Crystal & Space group & System & Method & Remark & Result & measured \\
\hline
PdPtSi$_{2}$(010) & Pmc2$_{1}$ & thickness t = 12.2 Å & revPBE & - & work function 4.49 eV & - \\
alpha-germanium selenide & - & sheet, layer count 3 & GLLB-SC & - & calculated smallest direct gap 1.677 eV & GeSe (Pnma): smallest direct gap = 1.52 eV (nanostructure, 4 layers, diffuse reflectance) \\
VMoCoNi3 & C2 & - & DFT-PBE & - & formation energy -0.13 eV/atom & - \\
Ag$_{2}$Cl$_{6}$Re & R$\bar{3}$ & Ag$_{Re}$[0] defect, 36-atom supercell, referenced to the pure elements & DFT-PBEsol & not the ground state; doubtful: it includes the strain energy of another functional's geometry & formation energy 0.66 eV & - \\
α-LiGaO2 & R-3m & (11-20) surface, 8.7 Å film & HSE06@PBE & - & calculated band gap 4.29 eV & bulk LiGaO2 (Pna21): band gap = 5.6 eV (powder, optical band gap) \\
Ga$_{4}$In$_{2}$P$_{3}$Sb$_{3}$ & Pmm2 & Si$_{Ga}$ defect (next to 4 Sb), site fraction 1/8 & DFT-PBEsol & - & substitution energy 1.00 eV & - \\
BiS$_{3}$Sb & Cm & sheet, 1 monolayer & PET-OMAD-S+D3(BJ) (machine-learned potential) & - & cleavage energy 0.59 J/m2 & - \\
FeNi & - & (110) film, ~9 Å slab cut parallel to {100} of the cubic parent structure, with Ru occupying the outermost Fe sites & DFT-PBEsol & - & mean distance to the nearest neighbour 2.449 Å; height between the outermost atoms 7.155 Å; distance from a replaced site to the nearest atom of the rest of the film 2.487 Å & - \\
TiW$_{2}$(100) & Fmmm & thickness t = 6.3 Å & DFT-PBE & - & work function 3.88 eV & - \\
Ga$_{2}$PSb(11$\bar{2}$0) & P3m1 & thickness t = 4.1 Å & DFT-PBEsol & - & ionization energy 5.23 eV & - \\
WMoCuAl5 & Cmmm & neutral Cu vacancy, under +1.5% of biaxial strain in the (110) plane (on the ordered crystal's own axes), 32-atom cell & DFT-PBE & - & density of states within about 0.4 eV of the Fermi level 0.212 states/eV per atom & - \\
Be$_{3}$CdS$_{2}$Te$_{2}$(11$\bar{2}$0) & R3m & thickness t = 7.8 Å & MACE-MPA-0 (machine-learned potential) & - & surface energy 0.21 J/m2 & - \\
B$_{4}$NP$_{3}$ & P6$_{3}$mc & - & DFT-PBEsol & - & volume 10.0 Å³/atom & - \\
AsGa$_{5}$NP$_{3}$(100) & Imm2 & thickness t = 5.6 Å & r²SCAN0 & - & calculated smallest direct gap 1.745 eV & - \\
HfSiO$_{4}$ (hafnium silicate) & F$\bar{4}$3m & - & MS2 & - & calculated widest gap near the Fermi level 5.103 eV; calculated gap between filled and empty levels 5.103 eV & HfSiO4 (amorphous): band gap = 6.0 eV \\
Cd$_{3}$Nb$_{2}$P$_{4}$ & P$\bar{4}$3m & Mg$_{Cd}$ defect, site fraction 1/12 & DFT-r2SCAN & - & substitution energy -0.98 eV & - \\
SbSe$_{3}$Sr & R$\bar{3}$ & sheet, 1 monolayer & PBE+D3(BJ) & - & electron affinity 4.64 eV & - \\
CaCd$_{2}$Sr & Fm$\bar{3}$m & - & DFT-PBE & - & density of states within about 0.4 eV of the Fermi level 0.734 states/eV per atom; shear modulus (Hill average) 15.76 GPa; Young's modulus (Hill average) 39.77 GPa; highest zone-centre vibration of the computed cell 142.1 cm⁻¹; Drude plasma energy (mean over directions) 5.041 eV; resistivity times mean free path, ρλ (mean over directions) 13.23 10⁻¹⁶ Ω m² & - \\
GeSnSiN4 & Cm & - & DFT-HSE06 & - & calculated band gap 2.37 eV & - \\
K4ZnPAs & R3m & (11-20) surface, 11.3 Å film & DFT-PBEsol & - & ionization energy 2.80 eV & - \\
HfO$_{8}$Si$_{2}$Sn & I$\bar{4}$m2 & Al$_{Si}$ defect (site 1 of 2), site fraction 1/6 & DFT-PBEsol & doubtful & net spin moment of the cell 0.488 μB; largest spin moment on one atom 0.039 μB & - \\
O$_{4}$SiSn(100) & Pmn2$_{1}$ & thickness t = 8.9 Å & TPSS & doubtful: it includes the strain energy of another functional's geometry & surface energy 1.19 J/m2 & - \\
AsIn$_{2}$P & I$\bar{4}$2d & - & PET-OMAD-S (machine-learned potential) & - & bulk modulus 59 GPa & - \\
Ti2SO3 & Amm2 & - & SevenNet-l3i5 (machine-learned potential) & - & elastic Debye temperature 574.6 K & - \\
In$_{3}$PSb$_{2}$(11$\bar{2}$0) & P3m1 & thickness t = 8.9 Å & DFT-PBEsol & - & surface energy 0.42 J/m2 & - \\
ScInO3 & R-3 & (0001) surface, 4.7 Å film & DFT-HSE06 & - & calculated smallest direct gap 3.638 eV & - \\
CuTa$_{3}$ & Pm$\bar{3}$m & - & DFT-PBE & - & density of states within about 0.2 eV of the Fermi level 1.157 states/eV per atom; mean Fermi velocity 3.805 10⁵ m/s & - \\
Au$_{2}$Ti(001) & I4/mmm & thickness t = 4.2 Å & DFT-r2SCAN & - & density of states within about 0.2 eV of the Fermi level 0.784 states/eV per atom; spin polarisation near the Fermi level 58.67 %; largest spin moment on one atom 1.172 μB & - \\
C54 titanium digermanide(010) & - & thickness t = 4.3 Å & DFT-PBEsol & - & density of states within about 0.2 eV of the Fermi level 0.727 states/eV per atom & - \\
CoIrRu & P3m1 & - & DFT (LDA) & doubtful & net magnetic moment 0.43 μB/atom & - \\
AsLaO$_{3}$(001) & P2$_{1}$/m & thickness t = 18.2 Å & DFT-PBEsol & - & electron affinity 2.47 eV & - \\
NiAs-type AlAs & P63/mmc & (11-20) surface, 5.6 Å film & PET-OMat-S (machine-learned potential) & - & surface energy 0.61 J/m2 & - \\